RbI$_3$ (Pnma, no. 62) / r2SCAN+rVV10 / Rb-projected mean phonon frequency 61 1/cm / I-projected mean phonon frequency 70 1/cm
C$_{10}$H$_8$CdN$_6$S$_2$ (Cmce, no. 64) / r2SCAN+rVV10 / vibrational Helmholtz free energy at 50 K 180 meV/atom / vibrational Helmholtz free energy at 100 K 178 meV/atom / vibrational Helmholtz free energy at 200 K 170 meV/atom / vibrational Helmholtz free energy at 298 K 157 meV/atom / vibrational Helmholtz free energy at 600 K 96 meV/atom / vibrational Helmholtz free energy at 1000 K -25 meV/atom
2H-WTe$_2$ / r2SCAN+rVV10 / upper limit of the phonon spectrum 247 1/cm / DOS-weighted average phonon frequency ω$_{av}$ 145 1/cm / T$_D$ derived from the average phonon frequency 279 K / largest phonon DOS gap 14 1/cm / zero-point energy correction 27.0 meV/atom / constant-volume specific heat capacity at 298 K 0.163 J/(g K); vs measured: WTe2 (Pmn21): Debye temperature = 134 K (from the heat capacity)
K2Sc2NpS6 (C2/m) / r2SCAN+rVV10 / K RMS displacement per axis at 298 K 0.133 Å / Sc RMS displacement per axis at 298 K 0.094 Å / Np RMS displacement per axis at 298 K 0.086 Å / S RMS displacement per axis at 298 K 0.097 Å
CrMnCoO$_4$ (P4$_1$22, no. 91) / r2SCAN+U / upper limit of the phonon spectrum 682 1/cm / DOS-weighted average phonon frequency ω$_{av}$ 404 1/cm / T$_D$ derived from the average phonon frequency 775 K / largest phonon DOS gap 0 1/cm / zero-point energy correction 75.2 meV/atom / constant-volume specific heat capacity at 298 K 0.548 J/(g K)
BaMnIrO6 (P312), at 300 K / r2SCAN+U / 50% quantile of the κ$_L$-weighted phonon frequency distribution 60 1/cm / 90% quantile of the κ$_L$-weighted phonon frequency distribution 170 1/cm
Sc8As4PS3 (R-3m) / r2SCAN / Eliashberg coupling constant λ 0.25 / proportion of the total e-ph coupling strength λ carried by the three lowest-lying branches 4 % / superconducting transition temperature 0.00 K / T$_c$ (anisotropic) 0.00 K / electronic specific heat coefficient γ including electron-phonon enhancement 14 mJ/(K² mol of formula units) / N(E$_F$) for both spins 0.30 per eV per atom
Y$_2$SrO$_4$ (Cmcm, no. 63) / r2SCAN / vibrational Helmholtz free energy at 50 K 53 meV/atom / vibrational Helmholtz free energy at 100 K 52 meV/atom / vibrational Helmholtz free energy at 200 K 41 meV/atom / vibrational Helmholtz free energy at 298 K 22 meV/atom / vibrational Helmholtz free energy at 600 K -76 meV/atom / vibrational Helmholtz free energy at 1000 K -262 meV/atom